crystal	space group	system	functional	remark	result	lab value
trigonal PtSeTe	P3m1	neutral missing Te atom, 27-atom supercell, elemental reference states	PBEsol	-	defect formation enthalpy ΔHf 1.9 eV	-
trigonal hafnium titanium vanadium nitride (HfTi4VN6)	P3m1	O atom occupying a N lattice site (site 2 of 6), 16.7% O substitution	r²SCAN	-	lattice parameter a 3.038 Å; unit-cell edge length c 14.78 Å; doped-site bond distance d_avg, averaged over the 6 nearest neighbours 2.220 Å; relative change in volume per atom 1.198 %	-
gallium phosphide (GaP)	-	-	PBE	-	average volume per atom 21 Å3/atom	volume = 20.24 Å³/atom (diffraction)
monoclinic ordered GaSe0.5S0.5	Cm	two-dimensional crystal, 1L nanosheet	PBE+D3(BJ)	-	electron affinity 3.8 eV	-
trigonal Pt-Ni-Cu-Al compound PtNi2CuAl6	P3m1	-	EAM (force field)	-	GH 10.42 GPa; Hill Young's modulus EH 29.98 GPa; C11 101.0 GPa; C12 94.35 GPa; C13 56.81 GPa; C33 122.0 GPa	-
monoclinic BiSb3Se4Te2	Pm	two-dimensional crystal, 2-layer	r2SCAN+rVV10	-	computed minimum vertical band gap 0.683 eV	-
orthorhombic niobium vanadium oxide (NbVO5)	Pmn21	(100) surface, 5.6 Å slab	PBE	-	electron affinity 5.1 eV	-
chalcopyrite AgGaSe2(110) slab	I-42d	6.4 Å slab	HSE06@PBE	-	ionisation energy 6.4 eV	-
orthorhombic potassium lanthanum ruthenium oxide (KLaRu2O6)	Amm2	Sb atom occupying a Ru lattice site, site fraction 1/6	PBE0	-	computed maximum bandgap in the neighbourhood of the Fermi energy 1.278 eV; computed occupied-unoccupied gap 1.278 eV; maximum atom-resolved spin moment 1.000 μB	-
trigonal HfSeTe	P3m1	two-dimensional crystal, 3-layer	LDA	doubtful	vacuum work function 5.1 eV	-
4H-SiC(10-10) slab	P63mc	H-passivated thin film, t = 10.7 Å	rev-vdW-DF2	-	ionisation energy 5.2 eV	-
HfSe2	-	sheet	PBE	-	computed energy gap 0.6 eV	-
rhombohedral ordered Ge1.5Si1.5N4	R-3m	neutral Ge antisite on the Si site (4-fold site), 28-atom supercell, elemental reference states	PET-OMat-S (machine-learned potential)	-	defect formation enthalpy ΔHf 2.0 eV	-
rhombohedral SnGeSeTe	R3m	-	PBEsol	without LO-TO splitting	highest Γ-point phonon frequency 165 cm-1	-
orthorhombic Sn3Se2Te(100) slab	Immm	6.5 Å slab	PBEsol	-	vacuum work function 4.2 eV	-
CuAu-ordered GaAs0.5P0.5	-	-	PBEsol	-	D_calc 4.776 g/cm3; average nearest-neighbour interatomic distance 2.387 Å; average distance from As to its 4 nearest neighbors 2.431 Å; average distance from P to its 4 nearest neighbors 2.373 Å	-
orthorhombic Co-Pt compound CoPt	Pmma	-	MACE-MPA-0 (machine-learned potential)	-	GH 90.19 GPa; Hill Young's modulus EH 239.2 GPa; ν_VRH 0.326; longitudinal acoustic velocity (polycrystalline average) 4.724 km s⁻¹; polycrystalline transverse sound velocity 2.400 km s⁻¹; elastic Debye temperature θD 336.6 K	CoPt (phase not stated): Young's modulus = 196.13 GPa (tempered after quenching, partly ordered)
HfNBr	-	neutral Br vacancy in a sheet, 24-atom cell, from the pure elements	SevenNet-l3i5 (machine-learned potential)	-	defect formation enthalpy ΔHf 2.7 eV	-
rhombohedral scandium gallium aluminum oxide (ScGaAl2O6)	R3	neutral missing Sc atom, 40-atom supercell, elemental reference states	PBE	-	defect formation enthalpy ΔHf 12.4 eV	-
tetragonal Ag-Ni-Sn compound Ag2NiSn	P4/nmm	-	PBEsol	-	average volume per atom 16 Å3/atom	-
orthorhombic titanium zirconium niobium oxide (TiZr2NbO8)	Pmmm	-	MACE-MPA-0 (machine-learned potential)	-	formation energy per atom -3.2 eV/atom	-
hexagonal niobium molybdenum sulfide (NbMoS4)	P-6m2	neutral missing S atom (next to 3 Mo), supercell size: 24 atoms	PBE+D3(BJ)	-	average displacement of first-nearest-neighbor atoms away from the defect site -0.017 Å; greatest distance moved by any host atom 0.060 Å	-
monoclinic SnGe2STe2	Cm	-	PW91	-	computed energy gap 0.6 eV	-
strontium lead chloride (SrPbCl4)	-	film, in (11-20) orientation,, film thickness ~8 Å, {110}-oriented with respect to the parent cubic axes, Ge in place of the outermost Pb	PBE	-	computed minimum vertical band gap 3.283 eV	-